{"formula": "Rb2Ni3S4", "sg": "Fmmm, #69", "case": "V(S)^{×} center, 36-atom cell, from the pure elements", "xc": "PBEsol", "formation energy [eV]": 2.23}
{"formula": "ZrSe2", "sg": "R-3m", "case": "sheet, 1 layer", "xc": "r2SCAN+D3(BJ)-ATM", "computed band gap [eV]": 0.86, "lab value": "ZrSe2 (P-3m1): band gap 1.1 eV (film, doped, 1 layer, 300 K, ARPES)"}